Computed values

Ga2PAs (Cm); r2SCAN meta-GGA; computed band gap: 1.60 eV [observed: Ga2PAs (alloy, F-43m): band gap = 2.0 eV (300 K)]